Simulation summary

With HSE, we obtain for orthorhombic sodium metaborate (Cmc21, no. 36) a volume per atom of 13 Å³/atom. Measurements on NaBO2 (R-3c) find a volume of 11.08 Å³/atom (diffraction).
With HISS+SOC, we obtain for tetragonal CsLi2Cl3 (P-4m2, no. 115) a volume per atom of 25 Å³/atom.